Calculated properties

At the r²SCAN+rVV10 level, NO3Br (space group P21) shows a magnetic moment of 0.0 μB per atom.

According to DFT-r2SCAN, Li2TiWO6 (space group R3) has an electronic permittivity of 5.16, a lowest optical vibration at Γ of 161 cm⁻¹, a highest vibration at Γ, with the longitudinal shift of 926 cm⁻¹ and a mean frequency of the polar vibrations of 202 cm⁻¹.

According to DFT-r2SCAN, yttrium palladium borocarbide (YPd2B2C) (space group I4/mmm) has a plasma energy in r2SCAN of 5.04 eV, a resistivity at 300 K of a square wire 8 nm wide in r2SCAN of 69.4 μΩ cm, a phonon-limited resistivity at 77 K by Ziman's formula in r2SCAN of 8.92 μΩ cm, a rise of the phonon-limited resistivity with temperature at 300 K of 0.39 % per K, a Drude lifetime of the electrons at 300 K in r2SCAN of 3.1 fs and a ratio of the highest to the lowest resistivity by direction in r2SCAN of 1.11.

Experimentally, CsCuZrS3 (Cmcm) has a band gap of 1.42 eV (diffuse reflectance). According to an optimally tuned hybrid with spin-orbit coupling, CsCuZrS3 (space group Cmcm) has a calculated band gap of 1.7 eV.

As measured, ThN (Fm-3m) has a formation enthalpy of -391.2 kJ/mol, or -2.027 eV/atom (298 K). At the DFT-PBE level, NaCl-type thorium mononitride shows a formation energy of -1.5 eV per atom.

According to r²SCAN+rVV10, K2HgTe2 (space group Ibam) has a density of 4.72 g/cm³, an energy above competing phases of -25 meV/atom and a cohesive energy of 2.40 eV/atom.

At the r²SCAN+rVV10 level, manganese tribromide (MnBr3) (space group R3) shows a largest atomic moment of 4.35 μB, a magnetisation of 0.43 T and a lead of parallel spins over the best other order of 10.5 meV per magnetic atom.

According to DFT-r2SCAN, MnNiCuGe2 (space group Pmma) has a magnetic moment of 0.7 μB per atom.

According to DFT-r2SCAN, NbCu2Ga5 (space group I4/mmm) has a volume of 15 Å³ per atom.

According to DFT-r2SCAN, SrAs2O6 (space group P-31m) has a density of 4.92 g/cm³ and an energy above competing phases of -100 meV/atom.

At the r²SCAN+D4 level, NbSe2Cl2 (space group C2/m) shows a calculated band gap of 0.9 eV.

According to r²SCAN+U, La2CuFeO6 (space group I4/m) has a magnetic moment of 0.3 μB per atom.

According to DFT-r2SCAN, NaPd3H2 (space group Cmmm) has a volume of 12 Å³ per atom.

At the DFT-r2SCAN level, Ni4Ga3Si (space group R3) shows a volume of 12 Å³ per atom.

At the r²SCAN+rVV10 level, Ba3TiS5 (space group I4/mcm) shows a magnetic moment of 0.0 μB per atom.

According to the Bethe-Salpeter equation (on r²SCAN's bands), wolframite-type InVO4 (space group P2/c) has a binding energy of the lowest singlet exciton by the Bethe-Salpeter equation of 0.390 eV, a height of the first bright exciton above the lowest singlet of 0.000 meV, a total oscillator strength of the first bright exciton of 0.59 per nm³ and a height of the lowest singlet exciton above the lowest triplet of 55.4 meV.

According to r²SCAN+rVV10, ReO2I2 (space group I4/mmm) has a size of the spin polarisation at Fermi level of 16 % and a lead of parallel spins over the best other order of 5 meV per magnetic atom.

According to DFT-r2SCAN, Ta3Co3Sb4 (space group I-43d) has a formation energy of 0.0 eV per atom.

At the r²SCAN+rVV10 level, 1T-Nb2CS2 shows a formation energy of -1.1 eV per atom.

According to PET-MAD, in a cluster expansion on structures that the potential relaxed and DFT didn't, LuMgIn2 (space group P4/mmm) (pair: In Mg) has a disordering temperature by a learned potential's cluster expansion of 870 K, a temperature of full disorder by a learned potential's cluster expansion of 900 K, a share of antisites at 1000 K by a learned potential's cluster expansion of 66.7 % and an ordering energy by a learned potential's cluster expansion of 42 meV per atom.

According to r²SCAN+rVV10, averaged at 300 K, CrSBr (space group I41md) has a mean hole mass of 2.69 mₑ.

According to r²SCAN+rVV10, PdGaGe (space group F-43m) has a formation energy of -0.3 eV per atom.

At the DFT-r2SCAN level, Cs2PoSeS (space group C2/m) shows a volume of 37 Å³ per atom.

At the DFT-r2SCAN level, ordered Ga0.5Al0.5 (space group P4/mmm) shows a volume of 17 Å³ per atom.